Calculated properties

[HSE06@PBE] HfO2 (space group Pbca), (001) surface, 5.1 Å film: calculated direct band gap = 4.888 eV [measured: bulk HfO2 (monoclinic, P21/c): smallest direct gap 5.61 eV (powder, 300 K, diffuse reflectance)]
[PBE+D3] ordered Ge0.5Si0.5O2 (space group C222_1): calculated direct band gap = 3.945 eV